Calculated properties

- YSc3GaN5 (R3m, rhombohedral): PET-OMat-S (machine-learned potential) B0 183 GPa
- Al2Cu (P4/mmm): PET-OMat-S (machine-learned potential) average volume per atom 16.3 A^3/atom; vs lab value: Al2Cu (I4/mcm): volume = 14.96 Å³/atom (diffraction)
- AuAlF4 (Cmmm): PBEsol E_form -2.33 eV atom⁻¹
- Sn2PtS5Se (P3m1, trigonal): LDA orientationally averaged effective hole mass (harmonic average) 1.061 m₀
- ZrS (P4/nmm, tetragonal), +1% isotropic strain within the (100) plane: LDA density of states within about 0.2 eV of the Fermi energy 0.581 states/eV per atom, average band velocity magnitude at EF 5.749 10⁵ m/s, strain energy Es 2.339 meV atom⁻¹, direction-averaged in-plane stress σip (positive for tension) 1.870 GPa
- tetragonal CaTiO3 perovskite: MACE-MPA-0 (machine-learned potential) E_form -3.28 eV atom⁻¹; vs lab value: CaTiO3 (perovskite, Pnma): formation enthalpy = -1661 kJ/mol (298.15 K)
- ZrTi2V2N5 (Immm, orthorhombic), +0.5% isotropic strain within the (001) plane: PBE density of states within about 0.2 eV of the Fermi energy 0.619 states/eV per atom, strain energy Es 0.781 meV atom⁻¹, direction-averaged in-plane stress σip (positive for tension) 2.627 GPa
- SnGeSi4 (P-1, triclinic), -1% strain applied along the [010] axis: PBEsol unit-cell edge length a 6.902 Å, unit-cell parameter b 6.841 Å, unit-cell edge length c 6.934 Å, ρ_calc 3.757 g/cc, average nearest-neighbor distance ⟨dNN⟩ 2.387 Å, shortest bond length from Ge to its first coordination sphere 2.384 Å
- ZrMoN2 (R-3m, rhombohedral): WC (remark: doubtful: it includes the strain energy of another functional's geometry) E_form -1.11 eV atom⁻¹
- LiCrS2 (C2/m, monoclinic), -0.8% isotropic strain within the (001) plane: PBEsol maximum site-projected spin moment 2.638 μ_B, strain energy Es 1.060 meV atom⁻¹, direction-averaged in-plane stress σip (positive for tension) -1.319 GPa; vs lab value: unstrained LiCrS2 (P-3m1): ordered moment = 2.26 μB (for Cr, powder neutron diffraction)
- YSc2N3 (P-3m1, trigonal): r2SCAN (remark: doubtful) static dielectric constant ε0 60.4
- Rb6Cl5Br (Cmmm, orthorhombic): PBEsol E_form -1.94 eV atom⁻¹
- AuGaCl4 (C2/m, monoclinic): MACE-MPA-0+D3(BJ) (machine-learned potential) average volume per atom 25.2 A^3/atom
- Ta3SiC4 (P-43m, cubic), applied [001]–[110] shear of +0.75%: PBE calculated band gap 0.00 eV
- LuIn2Al (P4/mmm, tetragonal), at the lattice parameters of LuIn2Ga: LDA (VWN) (remark: doubtful: the k-mesh, or the interpolation on it, may be too coarse) density of states within about 0.2 eV of the Fermi energy 0.456 states/eV per atom, average band velocity magnitude at EF 6.480 10⁵ m/s
- ZrGeTe (P4/nmm, tetragonal): PET-OMat-S+D3(BJ) (machine-learned potential) lowest Γ-point phonon frequency excluding acoustic modes (imaginary reported as negative) 101.2 cm⁻¹
- Al3B5N8 (Pmm2): vdW-DF-cx calculated band gap 2.76 eV
- WTiCN (P-3m1, trigonal), +0.75% isotropic strain within the (0001) plane: PBE (remark: doubtful: it includes the strain energy of another functional's geometry) strain energy Es -3.035 meV atom⁻¹
- ZrSi (Cmcm, orthorhombic): PBE E_form -0.50 eV atom⁻¹; vs lab value: ZrSi (phase not stated): formation enthalpy = -0.80224 eV/atom (298 K)
- Sr2CaWO6 (Fm-3m): GLLB-SC calculated band gap 5.21 eV; vs lab value: Sr2CaWO6 (P21/c): optical gap = 3.6 eV (at room temperature, from the onset of optical absorption)
- Zn4SSe2Te (P3m1, trigonal), +0.8% isotropic strain within the (0001) plane: r2SCAN orientationally averaged effective hole mass (harmonic average) 0.322 m₀, strain energy Es 1.119 meV atom⁻¹, direction-averaged in-plane stress σip (positive for tension) 1.019 GPa
- HfZrNbN3 (I4mm, tetragonal), +3% biaxial strain parallel to (001), zero out-of-plane strain: PBEsol average nearest-neighbor distance ⟨dNN⟩ 2.218 Å, shortest bond length from Zr to its first coordination sphere 2.194 Å, distance from zirconium to the furthest atom in its first coordination sphere 2.336 Å
- BN (Fmm2, orthorhombic): r²SCAN+rVV10 total energy with respect to the P-6m2 structure 2.48 meV atom⁻¹
- InBN2 (P-62m, hexagonal): rev-vdW-DF2 average volume per atom 12.5 A^3/atom
- Zn2HgSeTe2 (I-4m2): MACE-MPA-0 (machine-learned potential) lowest Γ-point phonon frequency excluding acoustic modes (imaginary reported as negative) 27.76 cm⁻¹
- Ni2AlAs (Pmn2_1, orthorhombic): PBEsol (remark: doubtful) electronic DOS g(EF) 0.347 states/eV per atom
- MnFe2Pt4Ni5 (Pmm2, orthorhombic), +2% isotropic strain within the (100) plane: LDA unit-cell edge length a 3.532 Å, unit-cell parameter b 3.713 Å, unit-cell edge length c 11.20 Å, ρ_calc 14.02 g/cc, average nearest-neighbor distance ⟨dNN⟩ 2.532 Å, shortest bond length from Fe to its first coordination sphere 2.490 Å
- WMo2C3 (P-6m2, hexagonal), -2% strain applied along the [1-100] axis: r2SCAN density of states within about 0.2 eV of the Fermi energy 0.179 states/eV per atom, strain energy Es 7.960 meV atom⁻¹, longitudinal stress in uniaxial tension (+) or compression (−) -12.34 GPa
- HgZnSeTe (R3m, rhombohedral), -3% strain applied along the [0001] axis: Stillinger-Weber (force field) strain energy Es 5.392 meV atom⁻¹, longitudinal stress in uniaxial tension (+) or compression (−) -2.000 GPa
- CdHgSeTe (P3m1), -1.5% uniaxial strain along [0001], other dimensions held: r2SCAN (remark: doubtful: so small a gap may close between the k-points) calculated band gap 0.08 eV
- NaCaAsO4 (Pnma, orthorhombic): PBE lowest Γ-point phonon frequency excluding acoustic modes (imaginary reported as negative) 74.28 cm⁻¹
- Ga3AlN4 (P-43m), -1% uniaxial strain along [111]: PET-OMAD-S (machine-learned potential) average volume per atom 11.1 A^3/atom